DFT results

[MACE-MPA-0 (machine-learned potential)] Fe₃Ga₃N₄Cl₄ in Imm2 (remark: without LO-TO splitting): ω_max(Γ) = 580 1/cm
[HSE06@PBE] Zr₃Si₃N₈ in C2: calculated band gap E_g = 2.8 eV
[PET-OMAD-S (machine-learned potential)] Pd2InP in Pmn21: compression modulus = 130 GPa
[DFT (PBEsol)] RhNi2Cu2 in I4/mmm: crystal density = 10.05 g/cm^3, average nearest-neighbour interatomic distance = 2.469 Å, unit-cell edge length a = 2.550 Å, c-axis lattice parameter = 17.66 Å, average Rh-site bond length (12 nearest neighbors) = 2.596 Å
[DFT (PBEsol)] CaZn₂P₂ in P3̄m1, ε_biax = +1.5% in the (101̄0) plane: c-axis lattice parameter = 6.836 Å, crystal density = 4.079 g/cm^3, average nearest-neighbour interatomic distance = 2.507 Å, minimum first-shell coordination distance d_min of P = 2.406 Å, longest center-to-vertex distance in the P coordination polyhedron = 2.521 Å, ε_⊥ (normal to the (101̄0) plane) = -0.735 % [measured: unstrained CaZn2P2 (trigonal P-3m1 Zintl phase): a = 4.038, c = 6.836 Å (powder X-ray diffraction refinement)]
[GW (G0W0@PBE)] β-cristobalite SiO2 in I-42d, +1.5% biaxial strain in the (001) plane, other dimensions held: calculated E_g (direct) = 8.746 eV [measured: unstrained SiO2 (P42/mnm): optical gap 8.75 eV (single crystal, 290 K, optical absorption threshold)]
[DFT (PBEsol)] K₂TeBrF₆ in Fm3̄m, pressure: 3 GPa: electronic density of states near the Fermi level (within about 0.2 eV) = 0.329 states/eV per atom
[revPBE] ordered Al₀.₅In₀.₅BSb₂ in P4̄m2, ε_biax = +2% in the (110) plane, all other strains zero: electronic density of states near the Fermi level (within about 0.4 eV) = 0.119 states/eV per atom